Simulation summary

| Formula | Symmetry | Case | Theory | Remark | Result | observed |
|---|---|---|---|---|---|---|
| Fe2Co2Ni | R3m | -1.2% biaxial strain in the (0001) plane | DFT-PBEsol | doubtful | density of states within about 0.2 eV of the Fermi energy 1.187 states/eV per atom; spin polarization P close to the Fermi level -23.23 %; average in-plane stress (tensile positive) -4.215 GPa | - |
| Mn3AuN | P-4m2, No. 115 | -1.5% biaxial strain in the (110) plane | DFT-r2SCAN | - | a 4.069 Å; length of lattice vector c 3.906 Å; ρ 9.655 g/cc; ⟨dNN⟩ 2.151 Å; minimum distance from Au to its nearest neighbors 2.779 Å; largest Au–ligand distance in the first coordination shell 2.916 Å | - |
| Hf2NbFe4Ge4 | Immm, No. 71 | spins ferromagnetic | DFT (LDA) | - | total magnetic moment per atom 0.43 μB/atom | - |
| MoVS2Se2 | P-6m2, No. 187 | - | rMS-RPBEl | - | density of states within about 0.2 eV of the Fermi energy 0.275 states/eV per atom; spin polarization P close to the Fermi level -46.41 %; maximum local spin moment 0.986 μB | - |
| CuPtAl12 | R-3, No. 148 | - | DFT-PBEsol | - | atomic volume 15.5 A^3/atom | - |
| CoAg4Cu3 | P3m1 | +0.75% biaxial strain in the (10-10) plane | PBEsol+DMFT | - | largest long-lived d-shell local moment in the paramagnetic state 1.656 μB; largest instantaneous d-shell moment m_inst 1.859 μB | - |
| USb2 | P4/nmm, No. 129 | - | DFT-PBEsol | not the ground state | compression modulus 84 GPa | bulk modulus = 68.7 GPa (tetragonal anti-Cu2Sb type, 300 K, powder X-ray diffraction in diamond anvil cell) |
| YScZnIn | P-43m, No. 215 | - | vdW-DF3-opt2 | doubtful: it includes the strain energy of another functional's geometry | ΔE relative to the F-43m configuration -8.163 meV per atom | - |
| Mg2Ge | Pnma, No. 62 | +0.8% biaxial strain in the (001) plane | TASK | - | density of states within about 0.4 eV of the Fermi energy 0.065 states/eV per atom | - |
| MnRuSe2 | P-4m2, No. 115 | - | MS0 | doubtful | density of states within about 0.2 eV of the Fermi energy 0.459 states/eV per atom; mean carrier speed at the Fermi energy 4.367 10⁵ m/s; spin polarization P close to the Fermi level 21.76 %; maximum local spin moment 3.107 μB | - |
| C5H5NO | P41212, No. 92 | at 4 GPa | MS1 | doubtful | CBM effective mass 2.54 m_e | - |
| Zn5Ir6Al | Immm | - | r2SCAN+D3(BJ)-ATM | - | density of states within about 0.4 eV of the Fermi energy 0.654 states/eV per atom | - |
| Sr4Te3S | Pm-3m | - | PET-OMat-S (machine-learned potential) | - | formation enthalpy -1.78 eV atom⁻¹ | - |
| cubic perovskite CsCdF3 | - | - | DFT-r2SCAN | - | formation enthalpy -2.73 eV atom⁻¹ | - |
| Ti4GaC2S | P-6m2 | - | HSEsol | - | calculated bandgap energy 0.00 eV | - |
| Co3Zn | R-3m, No. 166 | - | DFT-PBEsol | - | total magnetic moment per atom 1.10 μB/atom | - |
| GaNbO4 | Cmmm, No. 65 | - | MS2 | doubtful: it includes the strain energy of another functional's geometry | formation enthalpy -2.35 eV atom⁻¹ | - |
| Mg2CrTaN4 | P2/m, No. 10 | +0.75% uniaxial strain along [100] | DFT-PBEsol | - | calculated bandgap energy 0.00 eV | - |
| BaNiO3 | P63mc, No. 186 | -1% biaxial strain in the (10-10) plane | DFT-PBEsol | - | calculated bandgap energy 1.00 eV | - |
| B4BiAsSb2 | Amm2, No. 38 | +1.6% biaxial strain in the (001) plane, other dimensions held | PET-OMat-S (machine-learned potential) | - | energy difference ΔE with respect to the unstrained lattice 6.500 meV per atom; average in-plane stress (tensile positive) 3.505 GPa | - |
| FeCo9Pd2 | P3m1, No. 156 | - | DFT-HSE06 | - | calculated bandgap energy 0.00 eV | - |
| HfSi6CGe6 | Cm, No. 8 | - | SCAN | - | density of states within about 0.4 eV of the Fermi energy 0.161 states/eV per atom | - |
| V10Os | C2/m, No. 12 | - | DFT-PBEsol | without LO-TO splitting | top zone-centre optical mode 291 cm^-1 | - |
| Mg2PbZnTe4 | Pm, No. 6 | +1% uniaxial strain along [100] | DFT-HSE06 | - | calculated bandgap energy 1.24 eV | - |